DFT results

Calculations on C54 TiGe₂ with HSE06 yield a formation energy of -0.44 eV atom⁻¹.
With HISS, we obtain for HfGeP [No. 129] a theoretical energy band gap of 0.00 eV.
Calculations on Hf₂CdC (hafnium cadmium carbide) [No. 166] with PET-OMat-S (machine-learned potential) yield a formation energy of -0.63 eV atom⁻¹.
Calculations on 2H-BaNiO3 [P63/mmc] with PBEsol yield a volume of 12.9 Å³/atom. In the lab, BaNiO3 (P63/mmc) shows a volume of 13.20 Å³/atom (diffraction).
With LDA, we obtain for IrCuAl2 [Cmme] a formation energy of -0.70 eV atom⁻¹.
Calculations on Rh6ZnAgGa4 [I4/mmm] with PET-OMat-S (machine-learned potential) yield a bulk modulus B of 170 GPa.
With vdW-DF-cx, we obtain for HOF [P212121] (remark: doubtful: it relaxed to a cell whose proportions differ from the given one's by over 8%; without LO-TO splitting) a highest phonon wavenumber at q = 0 (without LO–TO splitting) of 2833 cm^-1.
With r2SCAN, we obtain for SrBaTe₂O₈ [No. 148] an ε_∞ (isotropic average) of 3.096, a mean long-wavelength refractive index of 1.760 and an optical birefringence (extraordinary minus ordinary) of -0.050.
With SOGGA, we obtain for BaS3 [Aea2] a frequency of the lowest Γ-point optical mode (negative values denote imaginary frequencies) of 47.39 cm^-1.
Calculations on Ga₂In₃P₂Sb₃ [No. 5] ((010) biaxial strain, ε = -0.8%) with r2SCAN yield a theoretical energy band gap of 0.54 eV.
Calculations on LaTaAs2 [R-3m] (on the lattice of LaHfAs2) with r2SCAN yield a basal-plane ρλ of 22.21 10⁻¹⁶ Ω m² and a ρ_0λ along c of 33.94 10⁻¹⁶ Ω m².
With HSE06, we obtain for NaBO₂ [No. 36] (uniaxial [010] strain of -1.5%) an a-axis lattice constant of 4.165 Å, a b-axis lattice constant of 11.38 Å, a cell length c of 4.459 Å, a density of 2.067 g/cm3, an average distance from each atom to its closest neighbor of 1.579 Å and a shortest Na–X distance (X in the first shell) of 2.280 Å. In the lab, unstrained NaBO2 (R-3c) shows a density of 2464 kg/m³ (298 K).
With DD-r2SCANH, we obtain for Cs₃Au₂I (cesium gold iodide) [No. 71] a theoretical minimum direct band gap of 4.464 eV.
With HSE06, we obtain for Rh2As [Fm-3m] a volume of 15.1 Å³/atom.
With optB88-vdW, we obtain for TaNi2Al [Fm-3m] (on the lattice of HfNi2Al) a theoretical energy band gap of 0.00 eV. Measurements on unstrained TaNi2Al (Heusler, Fm-3m) find a band gap of 0 eV (a metal, no gap).
With PBEsol, we obtain for LiCaBr₃ (lithium calcium bromide) [No. 161] an ε_∞ (isotropic average) of 3.408, a mean long-wavelength refractive index of 1.846 and an optical birefringence (extraordinary minus ordinary) of -0.001.